First-principles data

Crystal	Symmetry	Case	Functional	Remark	Computed direct gap Eg,dir [eV]	measured
ZrO2	Fm-3m	on the lattice of CeO2	SCAN	-	3.538	unstrained ZrO2 (monoclinic, P21/c): smallest direct gap = 5.3 eV (electron energy loss spectroscopy)
ordered CaSe0.5Te0.5	R3m	-	HSE06@PBE	-	3.236	-
GeSi2	Cm	-0.8% uniaxial strain parallel to [010]	PBE	-	0.346	-
ordered Ge0.5Si2.5N4	Pm	[010], [001] shear strain component = +6.75%	GFN1-xTB (tight binding)	-	4.030	-
Ba2TiSnO6	Fm-3m	-	GLLB-SC	-	4.834	-
In2GaAl3N6	Cm	+1.5% equibiaxial strain in (001)	HSE06@PBE	-	2.491	-
ZrHfO4	I-4m2	-1.5% biaxial strain in the (001) plane	optB88-vdW	-	4.552	-
4H-SiC	-	[11-20], [1-100] shear strain component = +2.4%	PBE	-	3.417	unstrained SiC (cubic, F-43m): smallest direct gap = 6.0 eV (300 K)
berlinite (AlPO4)	-	-	PBE0@PBE	-	8.604	-
InHgAsS3	Cc	-	HSE06@PBE	-	1.555	-
Mg3ZnO4	Pm-3m	+1% uniaxial strain along [110]	HSE06@PBE	-	4.766	-
GaAlN2	R3m	at 0.5 GPa	HSE06@PBE	-	3.811	-
Sr2SnPbO6	Fm-3m	-	LAK	-	0.386	-
CaPbZr2O6	Pmm2	-	HSE06@PBE	-	4.623	-
LaTe2I2	-	two-dimensional crystal	r2SCAN	-	1.447	-
rutile TiO2	P42/mnm	-	r2SCAN0	-	4.509	smallest direct gap = 3.2 eV (rutile)
AlBO3	R-3c	fixed CrBO3 cell	r2SCAN	-	6.271	-
Pb3HfZr2Se9	P3m1	-	B3LYP	-	1.459	-
zinc-blende ZnS	F-43m	+1.5% biaxial strain in the (001) plane	PBE+D3	-	1.965	unstrained ZnS (sphalerite, F-43m): band gap = 3.6 eV
TiSiO4	Cmmm	+1% biaxial strain in the (001) plane	HSE06	-	2.666	-
ilmenite-type CaSnO3	-	external pressure of 12 GPa	PBE	-	3.855	-
Al3B4N7	Cm	external pressure of 2 GPa	rVV10	-	3.339	-
CuInF4	C2/m	-	PBE0	doubtful: the step to a band edge, which was taken from another method's bands, may not hold here	1.765	-
Ag2PbSnTe4	I-4	-	PBE	doubtful: the gap is so narrow that the bands may be crossed or inverted	0.637	-